First-principles data

Ag₂GaAlS₄ in I4̄ by r2SCAN => elastic Debye temperature θ_D 265.2 K
Ca2TaN3 in C2/c by r2SCAN => calculated minimum direct band gap 2.118 eV
Cd₃SnS₄ in P4/mmm by HSE06 => compression modulus 72 GPa
AuGaSnS4 in I-4, on the lattice of AgGaSnS4 by HSE06 => calculated minimum direct band gap 1.893 eV
Au₂AgZn in P4/mmm by r2SCAN+SOC => heat of formation -0.16 eV/atom
ZnScTlSSe₃ in P1 by LDA => V/N 25.2 Å3/atom
Pt₃Ni₂ in C2/m, in the unit cell of Rh₃Ni₂ by r2SCAN => mean nearest-neighbor separation 2.547 Å, average of the 12 shortest interatomic distances from the Pt site 2.610 Å
β″-MgAl₃ by HISS+SOC => DOS within ~0.2 eV of E_F 0.263 states/eV per atom
Al₅AsSb₄ in R3m, sheared by +0.75% between the [0001] and [112̄0] axes by r2SCAN => calculated bandgap 0.82 eV
YMnPb in P6₃/mmc, in the unit cell of ScMnPb by HSE06 => total magnetic moment per atom 1.51 μB per atom
NiB₄ in R3̄m, ε_biax = +2% in the (0001) plane by LDA => DOS within ~0.2 eV of E_F 0.180 states/eV per atom, energy relative to the unstrained structure 7.361 meV per atom, mean biaxial stress (tension positive) 8.308 GPa
TiRu₃ in Pm3̄m, in the unit cell of TiCo₃ by WC => softest optical mode frequency at q = 0 (negative if unstable) 231.9 1/cm
AlSiS₃ in P3̄1m, in the unit cell of InSiS₃ by HSE06+D3 => mean nearest-neighbor separation 2.242 Å, average of the 6 shortest interatomic distances from the Al site 2.519 Å
AgHg₂InTe₂Se₂ in Fmm2 by LDA (remark: doubtful: it includes the strain energy of another functional's geometry) => heat of formation -0.21 eV/atom
Y₂InBiO₇ in Ama2 by MACE-MPA-0 (machine-learned potential) => heat of formation -2.39 eV/atom
CdAlGaSe3Te in P1 by r2SCAN => heat of formation -0.77 eV/atom
ZnO in R3m by PBEsol => V/N 11.8 Å3/atom [experimental value: ZnO (P63mc): volume = 11.90 Å³/atom (293 K, diffraction)]
zinc-blende CdSe in F-43m, -3% biaxial strain in the (110) plane by r2SCAN => V/N 28.0 Å3/atom [experimental value: unstrained CdSe (P63mc): volume = 28.05 Å³/atom (diffraction)]
Ti2V3Ni in R-3m by r2SCAN => mass density 6.040 g/cc, mean nearest-neighbor separation 2.579 Å, lattice parameter a 4.857 Å, cell length c 12.40 Å, average of the 16 shortest interatomic distances from the Ti site 2.921 Å
LiGaTe₂ in I4/mcm by PBEsol (remark: without LO-TO splitting) => highest phonon wavenumber at q = 0 (without LO–TO splitting) 228 1/cm [experimental value: LiGaTe2 (I-42d): highest zone-centre phonon = 340 cm⁻¹ (Raman and infrared spectra)]
SiBr₂Cl in C2/m, external pressure of 0.5 GPa by HSE06+D3 => softest optical mode frequency at q = 0 (negative if unstable) 19.32 1/cm
ScRh₃B₂ in P6/mmm by PBEsol+DMFT => largest long-lived d-shell local moment in the paramagnetic state 0.065 Bohr magnetons, max. d-shell μ_inst 1.236 Bohr magnetons, mass enhancement m*/m 1.062
Sc₄Se₃SCl₄ in Fmm2, ε_biax = -1% in the (001) plane by SevenNet-l3i5+D3(BJ) (machine-learned potential) => energy relative to the unstrained structure 1.802 meV per atom, mean biaxial stress (tension positive) -1.238 GPa
La₆Cu₃Ni in Amm2 by HSE06 => calculated bandgap 0.00 eV
HfPt₂S₂Se₄ in C2/m by SCAN+rVV10 => V/N 22.0 Å3/atom
InGa₅N₅As in P3m1 by PET-OMat-S+D3(BJ) (machine-learned potential) => C44 54.38 GPa, VRH Poisson's ratio 0.293, Vickers hardness (empirical model) 9.435 GPa, longitudinal sound velocity v_l (polycrystalline) 5.898 km s⁻¹, shear sound speed (polycrystalline) 3.191 km s⁻¹, elastic Debye temperature θ_D 442.9 K
SrRu2GeAs in I4mm by HSE06 => compression modulus 90 GPa
GaAl₂As₂P in Cm by rev-vdW-DF2 (remark: doubtful) => electron effective mass m* 0.34 m_0
CaMg2Ga2 in I4/mmm by LDA => V/N 21.3 Å3/atom
TiSnPtSe₆ in P312 by rVV10 => softest optical mode frequency at q = 0 (negative if unstable) -63.75 1/cm
YNbO4 in P2/c, at 7.5 GPa by CAM-B3LYP => calculated minimum direct band gap 8.620 eV [experimental value: YNbO4 (monoclinic fergusonite, C2/c) at ambient pressure: band gap = 4.56 eV (powder, 300 K, diffuse reflectance)]
TiIr2Ga in P4/mmm by PBEsol => DOS within ~0.2 eV of E_F 0.541 states/eV per atom, avg. Fermi velocity v_F 5.348 10⁵ m/s, VRH shear modulus G 97.70 GPa, Hill-averaged Young's modulus 259.0 GPa, C11 414.7 GPa, C12 132.3 GPa